Calculated properties

With DD-RSH-CAM, we obtain for tetragonal AuGaS₂ in #84 a computed smallest direct gap of 5.248 eV. Calculations on monoclinic Zn₂HfO₄ in #12 (+1% (010) biaxial strain) with mBEEF yield a computed smallest direct gap of 3.513 eV. With CAM-B3LYP+SOC, we obtain for tetragonal LiAlSe₂ in #122 a computed smallest direct gap of 6.700 eV. In experiments on LiAlSe2 (Pna21), the band gap is 3.6 eV (powder, optical band gap). Calculations on tetragonal RuIn₃ in #136 (+1% (110) biaxial strain) with HSE03 yield a computed smallest direct gap of 0.871 eV. Calculations on Ba2LaVO6 in Fm-3m with hybrid DFT (HSE06) yield a computed smallest direct gap of 3.009 eV. Calculations on orthorhombic Mg₃SSe₂ in #71 (-2% (001) biaxial strain) with hybrid DFT (HSE06) yield a computed smallest direct gap of 2.739 eV. Calculations on tetragonal Ba₃CaTe₄ in #123 with hybrid DFT (HSE06) yield a computed smallest direct gap of 2.246 eV. With WC, we obtain for orthorhombic Sn₃GeO₈ in #47 a computed smallest direct gap of 0.916 eV. Calculations on marcasite FeS₂ (+0.75% (001) biaxial strain) with LMBJ yield a computed smallest direct gap of 2.228 eV. Calculations on rutile SnO₂ with hybrid DFT (HSE06) yield a computed smallest direct gap of 2.794 eV. When it is measured, the band gap is 3.6 eV (tetragonal). Calculations on trigonal CdZn₃S₃Te in #156 (under an applied pressure of 0.5 GPa) with DD-RSH-CAM yield a computed smallest direct gap of 1.570 eV. With MS1, we obtain for monoclinic Ba₂SrCaO₄ in #10 a computed smallest direct gap of 2.876 eV. With hybrid DFT (HSE06), we obtain for monoclinic NaGaSe₂O₈ in #12 a computed smallest direct gap of 5.088 eV, a shear modulus (Hill average) of 27.32 GPa, a Young's modulus (Hill average) of 65.83 GPa, a Poisson's ratio (Hill average) of 0.205, a longitudinal speed of sound in a polycrystal of 4.354 km/s and a transverse speed of sound in a polycrystal of 2.653 km/s. Calculations on rhombohedral Sb₂S₂Se in #166 with rVV10 yield a computed smallest direct gap of 0.288 eV. As measured, Sb2S2Se (alloy, Pnma) has a band gap of 1.42 eV (film, optical transmission). With hybrid DFT (HSE06), we obtain for orthorhombic AcLuS₃ in #63 a computed smallest direct gap of 2.272 eV. With evGW0@r2SCAN, we obtain for rhombohedral CdAlSbSe in #160 (ε_biax = -3% in the (0001) plane, all other strains zero) a computed smallest direct gap of 1.604 eV.